| crystal | space group | case | method | remark | mean atomic volume [Å³ per atom] | experimental value |
|---|---|---|---|---|---|---|
| Al6InSb3As4 | C2/m, #12 | - | DFT-HSE06 | - | 21 | - |
| rocksalt CaO | Fm-3m, #225 | - | DFT-PBEsol | - | 14 | volume 13.97 Å³/atom (293 K, diffraction) |
| intermetallic FeAu2Cu | P4/mmm, #123 | - | EAM (force field) | - | 14 | - |
| tin gold indium antimonide (SnAu2InSb2) | P-4m2, #115 | - | DFT-r2SCAN | - | 26 | - |
| 2H-GaP | - | [11-20] axis strained uniaxially by -0.8% | DFT-r2SCAN | - | 20 | unstrained GaP (F-43m): volume 20.24 Å³/atom (diffraction) |
| cadmium zinc oxide (Cd3ZnO4) | P-43m, #215 | - | DFT-HSE06 | - | 15 | - |
| Pb2Ge3SeTe4 | Imm2, #44 | - | SOGGA | doubtful: it relaxed to a cell whose proportions differ from the given one's by over 8% | 27 | - |
| hexagonal InFeO3 | P63/mmc | at 3 GPa | DFT-r2SCAN | not the ground state | 12 | InFeO3 (P63/mmc) at ambient pressure: volume 11.67 Å³/atom (296 K, diffraction) |
| Ag3SO4F | P-43m, #215 | - | optB86b-vdW | - | 14 | - |
| RhK2O2F | P-3m1, #164 | - | DFT-r2SCAN | - | 14 | - |
| Ti2ZnSn | P4/mmm | - | rMS-RPBEl | - | 17 | - |
| ZrMo2O8 | C2/c | -2.4% uniaxial strain along [010] | PET-OMat-S (machine-learned potential) | - | 13 | unstrained ZrMo2O8 (C2/c): volume 13.00 Å³/atom (diffraction) |
| intermetallic ScPdNi4 | F-43m, #216 | - | SevenNet-0 (machine-learned potential) | - | 13 | - |
| AgNiCu2 | Pmm2 | - | PET-OMat-S (machine-learned potential) | - | 13 | - |
| Cu3AsSe3S | R3m | - | DFT (LDA) | - | 20 | - |
| hexagonal Ni3N | - | under biaxial strain of +1.2% in the (10-10) plane | DFT-PBEsol | - | 10 | - |
| Si3MoRu2 | P4/mmm, #123 | - | DFT-PBEsol | - | 13 | - |
| RbInW2O8 | P-3m1 | - | PET-OMat-S (machine-learned potential) | - | 20 | volume 18.70 Å³/atom (diffraction) |
| SnGeO4 | I41md, #109 | - | vdW-DF3-opt1 | - | 11 | - |
| CdSn2Te2Se | C2 | - | DFT-PBEsol | - | 28 | - |
| hafnium zirconium gallium nitride (HfZr5Ga3N3) | Cm, #8 | - | DFT-PBEsol | - | 16 | - |
| zirconium tungsten silicide (ZrW2Si6) | C222, #21 | - | WC | - | 14 | - |
| Hf2C | Fd-3m | - | MS-PBEl | - | 16 | - |
| cesium tin lead antimonide (Cs4Sn3PbSb4) | P3m1, #156 | under biaxial strain of -1.6% in the (10-10) plane | DFT-HSE06 | - | 41 | - |
| intermetallic MoPd2 | R-3m, #166 | - | DFT-HSE06 | - | 15 | - |
| intermetallic MnCoNi4 | Pmm2, #25 | at a pressure of 10 GPa | DFT-PBEsol | - | 10 | - |
| gallium niobium oxide (GaNbO4) | P2/c, #13 | - | DFT-r2SCAN | - | 11 | GaNbO4 (C2): volume 12.59 Å³/atom (diffraction) |
| manganese zinc tin oxide (MnZnSn2O6) | R3, #146 | - | DFT-r2SCAN | - | 12 | - |
| intermetallic TiZr2V | F-43m, #216 | - | AM05 | - | 18 | - |
| niobium gold carbide (Nb2AuC) | R-3m, #166 | under biaxial strain of +1.5% in the (10-10) plane | DFT-PBEsol | - | 15 | - |
| AlCd2NO2 | Cmc21, #36 | - | r²SCAN+D3(BJ) | - | 14 | - |
| intermetallic AlZrZn2 | P4/mmm, #123 | - | PET-MAD-S 1.6 (machine-learned potential) | doubtful: it relaxed to a cell whose proportions differ from the given one's by over 8% | 17 | - |